Calculated properties

Al₂LuYO₆ (R3) was studied in GGA-PBEsol, where its calculated bandgap equals 4.08 eV.
AlY₂BN₄ (P3m1) (P = 8 GPa) was studied in GGA-PBEsol, where its cell parameter a equals 3.302 Å, its unit-cell parameter c equals 10.50 Å, its ρ_calc equals 4.550 g/cc, its mean NN distance equals 1.831 Å and its average distance from the Y site to its 4 nearest neighbors equals 2.140 Å.
Sn₂Co₃Mn₃ (P4̄m2) (using the Mn₃Co₃Ga₂ cell parameters) was studied in GGA-PBEsol (remark: doubtful), where its density of states within about 0.2 eV of the Fermi energy equals 1.123 states/eV per atom, its near-E_F spin polarization equals -28.91 % and its largest single-site spin moment (m_max) equals 2.362 Bohr magnetons.
Within MACE-MPA-0 (machine-learned potential), VW₂GeSi₅ (Cm) is found to have a lowest Γ-point phonon frequency excluding acoustic modes (imaginary reported as negative) of 115.5 cm⁻¹.
Sc₃La₄LuSi₄ (C2/m) ([001] axis strained uniaxially by -0.5%) was studied in GGA-PBEsol, where its cell parameter a equals 6.101 Å, its cell parameter along the b axis equals 15.97 Å, its unit-cell parameter c equals 6.068 Å, its ρ_calc equals 5.494 g/cc, its mean NN distance equals 2.962 Å and its shortest center-to-vertex distance in the Sc coordination polyhedron equals 2.859 Å.
VMn2Co6Pd3 (R-3m) was studied in GGA-PBE, where its formation energy from the elements equals 0.04 eV per atom.
SnGeSi₂O₈ (C2) ((001) in-plane biaxial strain of +3%) was studied in LDA (remark: doubtful: it includes the strain energy of another functional's geometry), where its energy difference ΔE with respect to the unstrained lattice equals 14.69 meV per atom.
ZrSiO₄ (Cmmm) (P = 6 GPa) was studied in GGA-PBE, where its average volume per atom equals 10.3 Å^3/atom. Experiment gives ZrSiO4 (I41/amd) at ambient pressure a volume of 10.91 Å³/atom (diffraction).
Sr4AuInN2 (Amm2) (+1.2% uniaxial strain along [100]) was studied in GGA-PBEsol, where its distance from indium to the furthest atom in its first coordination sphere equals 2.898 Å and its avg. transverse strain ε_T equals -0.338 %.
AlGa₂Sb₃ (Cm) was studied in HSE06@PBE, where its calculated bandgap equals 0.86 eV.
Within GGA-PBE, CuHf (Pm3̄m) is found to have a formation energy from the elements of -0.09 eV per atom.
Ti₂ZrPb₃O₉ (Cmm2) (P = 2.5 GPa) was studied in HSE, where its calculated bandgap equals 3.43 eV.
Within LDA, AlGa₂P₂Sb (P3m1) is found to have an incompressibility of 74 GPa.
Within rev-vdW-DF2, Cr₂OSI₂ (Pmm2) (P = 3 GPa) is found to have an average volume per atom of 21.2 Å^3/atom.
LaNaCs₂F₆ (Fm3̄m) was studied in GGA-PBE, where its calculated bandgap equals 6.58 eV.
A two-dimensional structure of BiFeSbTe₄ was studied in HSEsol, where its calculated bandgap equals 0.00 eV.